Calculated properties

## monoclinic Sn2AgAs3 (Cc)
r²SCAN+rVV10 results
net magnetic moment: 0.00 μB/atom

## CaAg11Al (C2/m)
r²SCAN results
bulk modulus: 89 GPa

## orthorhombic AlIrOsSi3 (Aea2)
r²SCAN results
electronic permittivity by r2SCAN: 16.77

## rhombohedral OsFePb2O6 (R3), wavelength: 193
HSE06 with independent particles, at long wavelengths results
long-wave refractive index by independent particles on HSE06's bands: 2.61
long-wave birefringence by independent particles on HSE06's bands: 0.058

## BeMoO4 (I-4)
r²SCAN results
highest vibration at Γ, without the longitudinal shift: 1051 cm⁻¹
strongest Raman line between 700 and 1400 cm⁻¹: 1051 cm⁻¹
scattering efficiency of the strongest Raman line between 700 and 1400 cm⁻¹: 237.9 10⁻⁹ per cm and steradian
share of the strongest Raman line between 700 and 1400 cm⁻¹ in the spectrum's area: 52 %
scattering efficiency of all the Raman lines between 700 and 1400 cm⁻¹, longitudinal ones aside: 296.1 10⁻⁹ per cm and steradian

## BiCu2BS4 (P3121), (10-11) surface
r²SCAN results
surface energy: 0.32 J/m2

## KTlRe2O8 (P1)
r²SCAN results
bulk modulus: 21 GPa

## Ti7GeO16 (Pmmm)
HSE06 results
calculated band gap: 3.25 eV

## rhombohedral Ga3Cu4 (R3m)
r²SCAN results
volume: 13.7 Å³/atom

## monoclinic Ta2SmLaO8 (P2)
r²SCAN results
remark: 4f moments left out
net magnetic moment: 0.00 μB/atom

## monoclinic IrPt2TeSe5 (Pm)
r²SCAN results
net magnetic moment: 0.00 μB/atom

## rhombohedral As3Te2 (R-3m)
r²SCAN, from the Fermi surface results
mean plasma frequency in r2SCAN: 5.27 eV

## SrY5P2S4 (P-3m1)
r²SCAN results
volume: 22.7 Å³/atom

## orthorhombic Cu2AgRbCl4 (I222)
HSEsol, of the electrons alone, at long wavelengths results
birefringence: 0.089
refractive index: 1.741

## orthorhombic GaMn2Ge2N5 (C222)
r²SCAN results
largest atomic moment: 3.76 μB
magnetisation: 0.00 T
lead of parallel spins over the best other order: -279 meV per magnetic atom

## HgCdIn2 (P4/mmm), (110) surface
r²SCAN results
work function: 4.00 eV

## hexagonal Sn2GaFe3 (P6/mmm)
r²SCAN results
density: 7.66 g/cm³
energy above competing phases: 86 meV/atom
cohesive energy: 3.89 eV/atom
states at Fermi level: 0.31 per eV per atom

## monoclinic ordered GeSe0.5S0.5 (P21/m)
HSE06 results
calculated band gap: 1.42 eV
observed: GeSe0.5S0.5 (alloy, Pnma): band gap 1.28 eV (optical absorption)

## rhombohedral ScYLi2C2 (R3m)
HSEsol results
volume: 13.5 Å³/atom

## orthorhombic SnCsSb(100) surface (Pnma)
r²SCAN results
surface energy: 0.14 J/m2

## CdNi2O4 (R-3m)
r²SCAN results
remark: the magnetic order is undecided
net magnetic moment: 0.00 μB/atom

## rhombohedral Zn(OH)2·H2O (R3)
r²SCAN results
shear modulus: 9 GPa
Young's modulus: 24 GPa

## hexagonal OsRuRe2 (P-6m2)
r²SCAN results
formation energy: -0.08 eV/atom

## cubic Ir3HfH (Pm-3m)
Meep, on r²SCAN results
wire-grid extinction ratio at 365 nm: 49.5 dB
wire-grid transmittance at 365 nm: 57 %

## GaAs
r²SCAN, of the electrons alone, at long wavelengths results
birefringence: 0.000
refractive index: 3.412
observed: refractive index 3.5

## gamma′-V2O5 (Pnma), wavelength: 248, thickness: 2000, diameter: 80, bias: 5, gap: HSE06, bands: semilocal
a photodiode's simulation (drift-diffusion, with HSE06's gap and AMSET on r²SCAN's bands) results
quantum efficiency at 248 nm: 100 %

## tetragonal TaCa2BN4 (I-4)
a learned potential, on a structure that the potential relaxed and DFT didn't results
volume by a learned potential, on a structure that it relaxed and DFT didn't: 12.70 Å³ per atom
formation energy by a learned potential, on a structure that it relaxed and DFT didn't: -0.997 eV per atom
energy above rivals by a learned potential, on a structure that it relaxed and DFT didn't: 328 meV per atom

## tetragonal CdSbP (P41212)
HSE06 results
calculated band gap: 1.13 eV

## L21 Ni2MgSb
r²SCAN results
shear modulus: 46 GPa
Young's modulus: 123 GPa

## thiospinel Ti2CuS4 (Fd-3m)
r²SCAN results
formation energy: -1.36 eV/atom

## cubic GaFe7 (Im-3m)
r²SCAN results
shear modulus: 84 GPa
Young's modulus: 217 GPa

## tetragonal CdBeGe2P4 (I-4)
Boltzmann equation in r²SCAN results
share of the lattice thermal conductivity that is tunnelling between modes at 300 K by the Boltzmann equation in r2SCAN: 0.28 %
ratio of the best direction's lattice thermal conductivity to the worst's at 300 K by the Boltzmann equation in r2SCAN: 1.22
lattice thermal conductivity in its worst direction at 300 K by the Boltzmann equation in r2SCAN: 17.59 W/(m K)
mean width of the phonons, as a share of their frequency, at 300 K by the Boltzmann equation in r2SCAN: 0.47 %
mean lattice thermal conductivity at 300 K by the Boltzmann equation in r2SCAN: 20.17 W/(m K)